First-principles data

crystal, symmetry, system, measured, theory, remark, result
tetragonal SnPt2Y2Ge, "P-4m2, No. 115", -, -, PBEsol, -, D(E) averaged from about 0.4 eV below to about 0.4 eV above E_F 0.933 states/eV per atom; ΔH_mix relative to YPtSn (F-43m) and YPtGe (F-43m) 12.50 meV atom⁻¹
rock salt PbSe, -, "(0 0 1) surface, 9.2 Å film", -, SevenNet-0 (machine-learned potential), -, γ_surf 0.18 J/m²
CdSe, -, "(10-10) surface slab, about 8 Å thick", -, SCAN, -, VBM depth below vacuum 5.97 eV
cuprite (Cu2O), -, "(1 1 1) surface, 9.8 Å film", "Cu2O (cuprite, Pn-3m): electron affinity 3.1 eV (300 K, approximate)", revPBE, -, electron affinity (EA) 4.02 eV
monoclinic ZnCd2MgS4, "Pm, No. 6", "Cd_Zn^{×} defect, 32-atom cell, from the pure elements", -, PBEsol+D3, doubtful: it includes the strain energy of another functional's geometry, formation energy E_f 0.05 eV
CdO, Fm-3m, "(110) surface, 10.1 Å film", -, LAK, -, work function 5.16 eV
tetragonal CsAuCl3 perovskite, I4/mmm, -, -, PBE0@PBE, "doubtful: the step to a band edge, which was taken from another method's bands, may not hold here", computed band-gap energy 1.42 eV
2H-SnS2, "P-3m1, No. 164", "Ga_Sn defect, under +1.6% of biaxial strain in the (0001) plane, 16.7% Ga", -, PBE+D3(BJ), -, lattice parameter a 3.728 Å; cell parameter along the c axis 5.388 Å; avg. dopant–NN distance (6 neighbors) 2.505 Å; relative change in volume per atom -5.729 %
zinc blende GaP, "F-43m, No. 216", "(1 1 0) surface, 5.8 Å film", bulk GaP (F-43m): band gap 2.26 eV (300 K), HSE06@PBE, -, computed band-gap energy 0.99 eV
defect stannite Ga2ZnS4, -, "(1 0 1) surface, 4.6 Å film", -, PBEsol, -, γ_surf 0.61 J/m²
tetragonal SnPbCs2I6, "P4/mmm, No. 123", -, -, SevenNet-l3i5 (machine-learned potential), -, B_0 20 GPa
rhombohedral ZnS, "R3m, No. 160", "(11-20) surface, 3.8 Å film", "bulk ZnS (zincblende, F-43m): band gap 3.66 eV (300 K)", PBEsol+D3(BJ), -, computed min. direct gap 3.505 eV